DFT results

Experiment gives undoped SrAl2O4 (P21) an optical gap of 6.5 eV (onset of fundamental absorption in VUV spectra). At the MS-PBEl level, the P(O) defect (site 2 of 4) in beta-strontium aluminate (P63, no. 173) (1 out of 24) shows a calculated widest band gap in the vicinity of the Fermi level of 2.201 eV and a calculated HOMO-LUMO gap of 1.502 eV.
According to rev-vdW-DF2, the (010) surface plane of BaAsF (C2/m, no. 12) (thickness t = 6.7 Å) (remark: doubtful: it includes the strain energy of another functional's geometry) has a surface energy of 0.46 J/m².